First-principles data

Calculations on Cu2InScO4 in P-3m1 with PBE+U+D3(BJ) (remark: without LO-TO splitting) yield an ω_max(Γ) of 703 cm⁻¹. With non-SCC DFTB+LJ (tight binding), we obtain for a 2D slab of MoS2 (+0.5% uniaxial strain along a shortest lattice vector) (remark: without LO-TO splitting) an ω_max(Γ) of 726 cm⁻¹. Calculations on a sheet of WMoTe4 (-0.8% biaxial strain in its plane) with DFT-LDA (remark: without LO-TO splitting) yield an ω_max(Γ) of 294 cm⁻¹. Calculations on monoclinic InSc4LaN6 in C2/m with MACE-MPA-0+D3(BJ) (machine-learned potential) (remark: without LO-TO splitting) yield an ω_max(Γ) of 609 cm⁻¹. Calculations on HfSiO4 in Cmmm with DFT (PBEsol) (remark: without LO-TO splitting) yield an ω_max(Γ) of 853 cm⁻¹. When HfSiO4 (I41/amd) is measured, the highest zone-centre phonon is 1022 cm⁻¹ (powder, Raman spectroscopy). Calculations on zincblende ZnS in F-43m (-3.6% biaxial strain in the (001) plane) with DFT (PBEsol) (remark: without LO-TO splitting) yield an ω_max(Γ) of 301 cm⁻¹. Experimentally, unstrained ZnS (F-43m) has a highest zone-centre phonon of 276.9 cm⁻¹ (inelastic neutron scattering at room temperature). With rev-vdW-DF2, we obtain for tetragonal GeO in P4/nmm (remark: without LO-TO splitting) an ω_max(Γ) of 471 cm⁻¹. With DFT (PBEsol), we obtain for tetragonal PtLi2F6 in P42/mnm (+3% biaxial strain in the (001) plane) (remark: without LO-TO splitting) an ω_max(Γ) of 618 cm⁻¹.